Calculated properties

With PET-OMAD-S (machine-learned potential), we obtain for Ag6GaSb (space group P-6m2) an elastic constant C44 of 4.27 GPa.
Calculations on tetragonal YOF with r2SCAN yield a volume of 13.4 Å³/atom. In experiments on YOF (R-3m), the volume is 13.10 Å³/atom (diffraction).
With PBE+U, we obtain for In$_3$MnNi$_2$O$_9$ (space group Cmcm) a volume of 12.0 Å³/atom.
Calculations on tetragonal CsO$_2$ (biaxially strained by -3.6% in the (001) plane) with rVV10 yield a volume of 21.1 Å³/atom. In experiments on unstrained CsO2 (I4/mmm), the volume is 24.55 Å³/atom (diffraction).
Calculations on ordered NiGe$_{0.25}$Si$_{0.75}$ (space group Pm) (biaxially strained by -2.4% in the (001) plane) with PBEsol yield a volume of 11.9 Å³/atom.
With PBE+U, we obtain for Na$_2$Mn$_2$F$_7$ (space group Imm2) a lattice constant a of 7.416 Å, a lattice constant b of 10.66 Å and a lattice constant c of 7.767 Å.
With PET-OMat-S (machine-learned potential), we obtain for NaNbS$_2$ (space group P6$_3$/mmc) a bulk modulus of 78 GPa.
With LDA, we obtain for ordered Mg$_{0.75}$Zn$_{0.25}$O (space group Pm$\bar{3}$m) a volume of 9.3 Å³/atom.
Calculations on GeZrO$_4$ (space group Cmmm) with SevenNet-l3i5 (machine-learned potential) yield a volume of 11.5 Å³/atom. Measurements on GeZrO4 (I41/a) find a volume of 10.41 Å³/atom (diffraction).
Calculations on a nanosheet of ordered InSe$_{0.75}$S$_{0.25}$ (under an in-plane biaxial strain of +4%) with HSE06@PBE (remark: doubtful) yield an ionization potential of 6.21 eV.
With r2SCAN, we obtain for a sheet of PtSe2 a mean in-plane Young's modulus of the sheet of 75.71 N/m.
Calculations on TaMoAs$_2$Cl$_2$ (space group Cm) with LDA (remark: doubtful: it includes the strain energy of another functional's geometry) yield a formation energy of -0.66 eV/atom.
Calculations on ordered Ga$_{0.5}$Al$_{0.5}$N (space group P3m1) with GLLB-SC yield an electron effective mass of 0.31 m_e.
With PBE, we obtain for InYAs$_2$N$_4$ (space group P$\bar{4}$m2) a density of states within about 0.2 eV of the Fermi level of 0.066 states/eV per atom.
With LDA, we obtain for ordered AlAs$_{0.5}$Sb$_{0.5}$ (space group R3m) a formation energy of -0.26 eV/atom.
With PBE0@PBE, we obtain for a nanosheet of Sb$_2$Ge$_3$O$_9$ (uniaxial ΔL/L$_0$ = +0.5% along the in-plane direction orthogonal to a shortest lattice vector) an electron affinity of 1.42 eV.
Calculations on V$_2$AlC MAX phase (space group P6$_3$/mmc) with BLYP yield a volume of 12.5 Å³/atom.
Calculations on CdMnSeTe (space group Cm) (biaxially strained by -1% in the (001) plane) with PBEsol yield a lattice constant a of 18.64 Å, a lattice constant b of 4.333 Å, a lattice constant c of 8.766 Å, a density of 5.388 g/cm³, a mean distance to the nearest neighbour of 2.593 Å and a shortest distance from Te to its first shell of neighbours of 2.667 Å.
With PBE, we obtain for ordered Mg$_{0.75}$Cd$_{0.125}$Zn$_{0.125}$O (space group P4/mmm) (biaxially strained by +0.75% in the (001) plane) a lattice constant a of 4.396 Å, a lattice constant c of 8.627 Å, a density of 4.497 g/cm³, a mean distance to the nearest neighbour of 2.117 Å, a shortest distance from O to its first shell of neighbours of 2.012 Å and a longest distance from O to its first shell of neighbours of 2.302 Å.
Calculations on Hf$_5$N$_5$O$_2$ (space group C2/m) with AM05 yield a formation energy of -2.33 eV/atom.
With MACE-MPA-0+D3(BJ) (machine-learned potential), we obtain for SrAl$_2$HfO$_6$ (space group P4/mmm) a formation energy of -3.17 eV/atom.
Calculations on ordered Hf$_{0.5}$Ti$_{0.5}$Si (space group Pmc2$_1$) with PET-OMat-S (machine-learned potential) yield a volume of 16.1 Å³/atom.
Calculations on 3R-TaS$_2$ (at a pressure of 1 GPa) with r²SCAN+D3(BJ) yield a change in volume of -2.155 %.
Calculations on LaGa$_3$ (space group Pm$\bar{3}$m) with PBEsol yield a density of 6.810 g/cm³, a mean distance to the nearest neighbour of 3.107 Å, a lattice constant a of 4.395 Å and a mean distance from the Ga site to its 12 nearest neighbours of 3.107 Å.